DFT results

MnNi₃ in P4/mmm, tetragonal, under uniaxial strain of -1.6% in the [001] direction
functional: GGA-PBE
atomic volume: 11.1 Å³ per atom
experiment: unstrained MnNi3 (Pm-3m): volume = 11.60 Å³/atom (diffraction)